## AgInTe2 (silver indium telluride) [I-42d]
PET-OMAD-S (machine-learned potential) results
atomic volume: 33.2 A^3/atom
measured: volume = 33.02 Å³/atom (diffraction)

## CdSnF6 [R-3]
PET-OMAD-S (machine-learned potential) results
atomic volume: 15.6 A^3/atom
measured: volume = 15.06 Å³/atom (diffraction)

## antiperovskite Sr3NSb [Pm-3m]
GGA-PBE results
atomic volume: 28.2 A^3/atom

## LuAuGe (lutetium gold germanide) [P6_3mc]
SevenNet-0 (machine-learned potential) results
atomic volume: 20.4 A^3/atom
measured: volume = 19.68 Å³/atom (diffraction)

## cubic Laves phase LaNi2
GGA-PBEsol results
atomic volume: 15.8 A^3/atom
measured: volume = 16.80 Å³/atom (diffraction)

## α-Zr2N2S
GGA-PBE results
atomic volume: 14.6 A^3/atom
measured: volume = 14.43 Å³/atom (diffraction)

## TaVMoC2 [R3m]
r²SCAN results
atomic volume: 11.4 A^3/atom

## Li2CaGeO4 [I-42m], +1.5% equibiaxial strain in (001)
r²SCAN results
atomic volume: 10.9 A^3/atom
measured: unstrained Li2CaGeO4 (I-42m): volume = 10.89 Å³/atom (diffraction)

## rock-salt AgBr [Fm-3m], P = 6 GPa
PBE+D3(BJ) results
atomic volume: 21.6 A^3/atom
measured: AgBr (Fm-3m) at ambient pressure: volume = 24.04 Å³/atom (diffraction)

## hexagonal Na3Sb
BLYP+D3(BJ) results
atomic volume: 26.1 A^3/atom
measured: volume = 29.48 Å³/atom (diffraction)

## CaSi2 (calcium silicide) [I4/mmm]
r²SCAN results
atomic volume: 24.0 A^3/atom
measured: CaSi2 (P-3m1): volume = 22.25 Å³/atom (diffraction)

## delta-WC
optB88-vdW results
atomic volume: 10.5 A^3/atom
measured: volume = 10.38 Å³/atom (300 K, diffraction)

## LiScS2 (lithium scandium sulfide) [R-3m], P = 8 GPa
PET-OMat-S (machine-learned potential) results
atomic volume: 16.0 A^3/atom

## intermetallic Ir2RhAg [P3m1]
r²SCAN results
atomic volume: 14.8 A^3/atom

## Sc2AlN3 (scandium aluminum nitride) [P-3m1]
MACE-MPA-0 (machine-learned potential) results
atomic volume: 10.5 A^3/atom

## B20 PtAl [P2_13], P = 2.5 GPa
PET-OMAD-S (machine-learned potential) results
atomic volume: 14.2 A^3/atom

## body-centered cubic Nb, +1.5% equibiaxial strain in (001)
LDA results
atomic volume: 17.5 A^3/atom
measured: unstrained Nb (Im-3m): volume = 18.07 Å³/atom (diffraction)

## 2H-SnS2 [P-3m1]
PBE+rVV10L results
atomic volume: 23.6 A^3/atom

## rhombohedral AlF3, +1.5% equibiaxial strain in (0001)
BLYP results
remark: doubtful
atomic volume: 12.5 A^3/atom
measured: unstrained AlF3 (R-3c): volume = 10.92 Å³/atom (diffraction)

## rock-salt BaS [Fm-3m], at 1.5 GPa
GGA-PBEsol results
atomic volume: 31.0 A^3/atom
measured: BaS (Fm-3m) at ambient pressure: volume = 32.58 Å³/atom (diffraction)

## hexagonal close-packed Lu, P = 4 GPa
GGA-PBEsol results
atomic volume: 25.6 A^3/atom
measured: Lu (P63/mmc) at ambient pressure: volume = 29.50 Å³/atom (diffraction)

## beta-SiC, +3% equibiaxial strain in (110)
SevenNet-l3i5 (machine-learned potential) results
atomic volume: 11.0 A^3/atom
measured: unstrained SiC (F-43m): volume = 10.35 Å³/atom (diffraction)

## SrGaSiH [P3m1], +2% equibiaxial strain in (0001)
PET-MAD-S 1.6 (machine-learned potential) results
atomic volume: 19.1 A^3/atom
measured: unstrained SrGaSiH (P3m1): volume = 19.00 Å³/atom (diffraction)

## YSc2GaN4 (yttrium scandium gallium nitride) [Cmmm]
r²SCAN results
atomic volume: 11.8 A^3/atom

## ordered Mg0.75Zn0.25O [P4/mmm]
GGA-PBEsol results
atomic volume: 9.5 A^3/atom

## B2 ScAg [Pm-3m]
GGA-PBEsol results
atomic volume: 19.4 A^3/atom
measured: volume = 19.86 Å³/atom (diffraction)

## MgO (magnesium oxide) [Fm-3m], -0.5% equibiaxial strain in (001)
GGA-PBEsol results
atomic volume: 9.3 A^3/atom
measured: unstrained MgO (Fm-3m): volume = 9.34 Å³/atom (300 K, diffraction)

## delafossite AgInO2 [R-3m]
vdW-DF-cx results
atomic volume: 15.1 A^3/atom
measured: volume = 14.63 Å³/atom (diffraction)

## Ni3Si (nickel silicide) [Pm-3m], uniaxial strain ε = -2.4% along [110]
r²SCAN results
atomic volume: 10.3 A^3/atom

## CaAl2Si2 (calcium aluminum silicide) [P-3m1]
GGA-PBEsol results
atomic volume: 20.6 A^3/atom
measured: volume = 21.11 Å³/atom (diffraction)

## zinc-blende AlAs [F-43m]
r²SCAN results
atomic volume: 22.9 A^3/atom
measured: volume = 22.67 Å³/atom (diffraction)

## K2Te (potassium telluride) [Fm-3m]
GGA-PBEsol results
atomic volume: 44.3 A^3/atom
measured: volume = 46.50 Å³/atom (diffraction)